DFT-r2SCAN predicts that Pt$_3$CuAu$_2$La$_2$ (Cm, monoclinic) (-1.2% (001) biaxial strain) (remark: doubtful) has a mean density of states in a window of roughly ±0.2 eV centred on E$_F$ of 0.309 states/eV per atom.
DFT (LDA) gives Sn$_2$PbBaO$_6$ (P4/mmm, tetragonal) (remark: doubtful) a direction-averaged hole mass m$_h$ (harmonic mean) of 1.520 m0.
DFT-r2SCAN predicts that Mn2FePtNi8 (Cm) (+0.8% biaxial strain in the (100) plane) has a magnetization M of 1.37 μB per atom.
DFT (LDA) gives Cu6S5Se (C222) (remark: doubtful: it includes the strain energy of another functional's geometry) an enthalpy of formation of -0.30 eV/atom.
Stillinger-Weber (force field) gives ZnHg$_3$Se$_2$Te$_2$ (R3m, rhombohedral) a c$_{44}$ of 15.51 GPa, a Hill-averaged Poisson ratio of 0.341, a longitudinal wave speed c$_L$ in a polycrystal of 3.068 km s⁻¹, a polycrystalline transverse sound velocity of 1.507 km s⁻¹ and an elastic Debye temperature θ$_D$ of 163.1 K.
DFT-r2SCAN predicts that chalcopyrite cadmium germanium diarsenide (-3.6% (100) biaxial strain) has a strain-induced change in total energy of 19.40 meV per atom and a mean in-plane stress (negative in compression) of -3.482 GPa.
DFT-r2SCAN predicts that BiIn$_2$LuTe$_4$ (P2/m, monoclinic) has a bulk modulus B$_0$ of 32 GPa.
HSEsol gives Ag$_3$Ru$_4$W (I4/mmm, tetragonal) a calculated band gap of 0.00 eV.
MACE-MPA-0+D3(BJ) (machine-learned potential) predicts that ordered In$_{0.5}$Ga$_{0.5}$S (P3m1, trigonal) (at the lattice parameters of InGaSe$_2$) has a Hill-averaged shear modulus G$_H$ of 10.06 GPa, a Young's modulus E in the Hill approximation of 24.40 GPa, a c$_{11}$ of 63.92 GPa, a c$_{12}$ of 16.65 GPa, a c$_{13}$ of -2.67 GPa and a c$_{33}$ of 15.21 GPa.
DFT-r2SCAN gives LaTeSe₂O (P4/nmm, tetragonal) an enthalpy of formation of -1.75 eV/atom.
r2SCAN+D3(BJ) gives C$_6$H$_5$I$_2$N (P2$_1$2$_1$2$_1$, orthorhombic) (+2% (010) biaxial strain) a m$_e$* of 1.80 m0.
rigid-ion Morse (force field) gives ordered Zr$_{0.25}$Ti$_{0.75}$O$_2$ (Pm, monoclinic) (under uniaxial strain of +2.4% in the [010] direction, other dimensions fixed) a strain-induced change in total energy of 7.234 meV per atom and a stress along the uniaxial loading direction (positive for tension) of 7.832 GPa.
SevenNet-0 (machine-learned potential) gives Ni$_3$Hf$_5$ (P4/mmm, tetragonal) a lowest optical-branch frequency at the BZ center (negative for an imaginary mode) of 30.02 1/cm.
MACE-MPA-0 (machine-learned potential) gives Ge6Se5Te (C2/m) an enthalpy of formation of -0.19 eV/atom.
HSE06+D3 gives C$_4$H$_5$N$_3$O$_5$ (P$\bar{1}$, triclinic) (+0.75% (001) biaxial strain) an a-axis length of 6.242 angstrom, a unit-cell parameter b of 6.966 angstrom, a lattice constant c of 8.198 angstrom, a crystal density of 1.764 g/cc, an average nearest-neighbor distance ⟨d$_{NN}$⟩ of 1.136 angstrom and a shortest O–neighbor distance in the first coordination shell of 0.971 angstrom. Experiment gives C4H5N3O5 (P-1) a = 6.302, b = 6.923, c = 8.233 Å (single crystal, 170 K, single-crystal X-ray diffraction, on the paper's own axes).
sX-LDA predicts that Cu$_3$TeS$_3$F (R3m, rhombohedral) has a calculated smallest direct gap of 2.080 eV and a direction-averaged hole mass m$_h$ (harmonic mean) of 0.620 m0.
r2SCAN+SOC predicts that Zn2InSb2 (Fmm2) has a mean density of states in a window of roughly ±0.2 eV centred on E$_F$ of 0.302 states/eV per atom and an E − E(P$\bar{3}$m1) of 53.87 meV per atom.
MACE-MPA-0 (machine-learned potential) gives In$_3$Pb$_7$O$_2$ (Cmmm, orthorhombic) a volume of 26.5 Å3/atom.
MACE-MPA-0 (machine-learned potential) gives TiRuBi$_2$O$_6$ (R$\bar{3}$m, rhombohedral) a lowest optical-branch frequency at the BZ center (negative for an imaginary mode) of -176.7 1/cm.
rev-vdW-DF2 predicts that Ti4SnC2Se (P-6m2) (at 10 GPa) has a calculated band gap of 0.00 eV.
DFT-HSE06 predicts that ZrBa$_6$O$_8$ (Fm$\bar{3}$m, cubic) has an enthalpy of formation of -2.87 eV/atom.
rev-vdW-DF2 predicts that AlGa$_7$Se$_5$S$_3$ (P3m1, trigonal) (applied [1$\bar{1}$00]–[11$\bar{2}$0] shear of +6.75%) has a direction-averaged hole mass m$_h$ (harmonic mean) of 0.296 m0, a strain-induced change in total energy of 12.05 meV per atom and a shearing stress of 2.396 GPa.
DFT-HSE06 predicts that InTlNa$_2$Br$_4$ (P2/m, monoclinic) (P2/m-type order, 62% pairs of dissimilar atoms) (remark: doubtful: it includes the strain energy of another functional's geometry) has an energy relative to the P2/m ordering with 46% unlike pairs of 35.86 meV per atom.
DFT-HSE06 gives pentacopper silicide (Cu$_5$Si) (P$\bar{6}$2m, hexagonal) a calculated band gap of 0.00 eV.
DFT-PBEsol gives full-Heusler Ru$_2$MnSb a magnetization M of 1.01 μB per atom.
PET-OMat-S (machine-learned potential) predicts that Rh$_3$IrZr$_2$ (R$\bar{3}$m, rhombohedral) has a Hill-averaged shear modulus G$_H$ of 92.28 GPa, a Young's modulus E in the Hill approximation of 240.8 GPa, a c$_{11}$ of 336.0 GPa, a c$_{12}$ of 145.0 GPa, a c$_{13}$ of 132.0 GPa and a c$_{33}$ of 362.9 GPa.
r2SCAN+D3(BJ) predicts that TiW$_2$S$_5$Te (Cm, monoclinic) has a calculated band gap of 0.28 eV.
DFT (LDA) gives PtCo$_4$Fe$_5$ (P4/mmm, tetragonal) (under uniaxial strain of +3.6% in the [001] direction, other dimensions fixed) a magnetization M of 2.08 μB per atom.
Stillinger-Weber (force field) gives HgCd$_2$S$_2$Te (Imm2, orthorhombic) a lowest optical-branch frequency at the BZ center (negative for an imaginary mode) of 67.57 1/cm.
MS1 predicts that Pd$_8$Fe (I4/mmm, tetragonal) (in the ferromagnetic phase) (remark: doubtful: it includes the strain energy of another functional's geometry) has an enthalpy of formation of -0.11 eV/atom.
r2SCAN+rVV10 gives AuInBa$_6$ (I4/mmm, tetragonal) an enthalpy of formation of -0.32 eV/atom.
DFT-r2SCAN gives ordered Si$_{0.5}$Ge$_{0.5}$ (Pmma, orthorhombic) a crystal density of 3.920 g/cc, an average nearest-neighbor distance ⟨d$_{NN}$⟩ of 2.385 angstrom, an a-axis length of 3.921 angstrom, a unit-cell parameter b of 3.926 angstrom, a lattice constant c of 5.544 angstrom and an average of the 4 shortest interatomic distances from the Si site of 2.385 angstrom.